With PBEsol, we obtain for ordered AlP0.5As0.5 in P3m1, No. 156 a V/N of 22 Å3/atom.

Calculations on 14H-SiC (ε_[1-100] = -0.8%, uniaxial) with EDIP (force field) yield a V/N of 10 Å3/atom. When unstrained SiC (P3m1) is measured, the volume is 10.35 Å³/atom (diffraction).